DFT results

Task: estimate the r2SCAN meta-GGA result for monoclinic CoLiAs2O7 in C2.
Answer: largest local magnetic moment (spin contribution) 3.090 μB

Q: What does WC give for InCdTiCl6 in P312?
A: The largest local magnetic moment (spin contribution) is 0.792 μB.

Task: estimate the GGA-PBEsol result for cubic intermetallic ErTl3 in Pm-3m.
Answer: largest local magnetic moment (spin contribution) 2.383 μB

Task: estimate the BEEF-vdW result for Mo3Fe in Pm-3n.
Answer: largest local magnetic moment (spin contribution) 2.036 μB, Hill-averaged Poisson ratio 0.294, isotropic aggregate VP 6.277 km/s, transverse sound velocity vt of the polycrystalline aggregate 3.393 km/s and θD from the mean sound velocity 458.6 K

Task: estimate the GGA-PBEsol result for Mg2TiPN4 in Fmm2.
Answer: largest local magnetic moment (spin contribution) 0.388 μB

Q: What does DFT-LDA give for RuF2Cl2 in Cmmm (on the lattice of RuF2Br2)?
A: The largest local magnetic moment (spin contribution) is 0.949 μB.

Task: estimate the DD-RSH-CAM result for cubic CsMnBr3 (cesium manganese bromide) in Pm-3m.
Answer: largest local magnetic moment (spin contribution) 4.668 μB
When CsMnBr3 (CsNiCl3 type, P63/mmc) is measured, the ordered moment is 3.5 μB (for Mn, 4.5 K).

Task: estimate the r2SCAN meta-GGA result for Cs2RbFeF6 in I4/m (spins alternating (001) planes).
Answer: largest local magnetic moment (spin contribution) 4.265 μB

Q: What does HSE06 hybrid DFT give for orthorhombic MnCl2 (manganese chloride) in Cmc21?
A: The largest local magnetic moment (spin contribution) is 4.622 μB.

Task: estimate the HSE06+D3(BJ) result for monoclinic Ti2V2S5Se3 in Pm (with the lattice vectors of V2Sn2S5Se3).
Answer: largest local magnetic moment (spin contribution) 1.686 μB

Task: estimate the HSE06+D3(BJ) result for C4H16Cl4FeN2 in P21/c (at 1.5 GPa).
Answer: largest local magnetic moment (spin contribution) 3.589 μB

Task: estimate the r2SCAN meta-GGA result for monoclinic intermetallic V3Ru2Fe2 in C2/m (spin spiral, turn angle 120°).
Answer: largest local magnetic moment (spin contribution) 2.609 μB

Task: estimate the GGA-PBEsol result for orthorhombic VTe (vanadium telluride) in Cmcm ((001) plane strained biaxially by -1%).
Answer: largest local magnetic moment (spin contribution) 1.903 μB, strain energy per atom 1.127 meV/atom and average in-plane stress (tensile positive) -0.830 GPa

Task: estimate the mTASK result for TlNiAlF6 in P312 (+3.6% biaxial strain in the (0001) plane, other dimensions held).
Answer: largest local magnetic moment (spin contribution) 1.828 μB

Task: estimate the SOGGA result for Fe6Al2O in Fm-3m (spins parallel).
Answer: largest local magnetic moment (spin contribution) 1.331 μB

Task: estimate the HSE06 hybrid DFT result for triclinic CuV2O6 (copper vanadium oxide) in P-1 (+2% [001] uniaxial strain, lateral dimensions fixed).
Answer: largest local magnetic moment (spin contribution) 0.773 μB
When unstrained CuV2O6 (triclinic, P-1) is measured, the ordered moment is 0.7 μB (for Cu, 0 K, powder neutron diffraction with NMR extrapolation).

Task: estimate the rev-vdW-DF2 result for trigonal CrSCl in P3m1 (under 4 GPa pressure).
Answer: largest local magnetic moment (spin contribution) 2.883 μB, magneto-crystalline anisotropy energy per atom (positive values indicate an easy axis) 0.015 meV/atom, magnetocrystalline anisotropy energy density (positive for an easy axis) 0.141 MJ/m³ and M_orb for the most magnetic atomic species -0.016 μB

Q: What does HSE06 hybrid DFT give for monoclinic MnNiV2O7 (manganese nickel vanadium oxide) in C2 (uniaxially strained by -1.5% along [001]) (remark: not the ground state; doubtful: it relaxed to a cell whose proportions differ from the given one's by over 8%)?
A: The largest local magnetic moment (spin contribution) is 4.358 μB, the strain energy per atom is 0.824 meV/atom and the uniaxial stress (tension positive) is -1.450 GPa.

Task: estimate the HSE06 hybrid DFT result for rhombohedral RbErS2 (rubidium erbium sulfide) in R-3m (uniaxially strained by -2% along [1-100]).
Answer: largest local magnetic moment (spin contribution) 2.964 μB

Task: estimate the PBEsol+SOC result for monoclinic CaVO2 (calcium vanadium oxide) in C2/m.
Answer: largest local magnetic moment (spin contribution) 2.233 μB and maximum absolute local orbital moment 0.028 μB

Q: What does HSE06 hybrid DFT give for rhombohedral SnB2VO6 in R-3 (uniaxially strained by -2.4% along [0001])?
A: The largest local magnetic moment (spin contribution) is 1.000 μB, the strain energy per atom is 1.979 meV/atom and the uniaxial stress (tension positive) is -2.153 GPa.

Q: What does r2SCAN+rVV10 give for MnAl2TiO6 in R3 (-1% biaxial strain in the (0001) plane) (remark: not the ground state)?
A: The largest local magnetic moment (spin contribution) is 4.181 μB, the strain energy per atom is 3.015 meV/atom and the average in-plane stress (tensile positive) is -5.177 GPa.

Q: What does BEEF-vdW give for monoclinic MnRhCl6 (manganese rhodium chloride) in C2 (magnetic ordering: UUD)?
A: The largest local magnetic moment (spin contribution) is 3.789 μB and the energy relative to the solution from a ferromagnetic initial guess is 0.553 meV per Mn atom.

Q: What does HSE06 hybrid DFT give for rhombohedral Co2CrGaO6 (cobalt chromium gallium oxide) in R3 (+1.6% equibiaxial strain in (0001), other strain components zero)?
A: The largest local magnetic moment (spin contribution) is 2.837 μB and the optical transition energy (median) is 4.604 eV.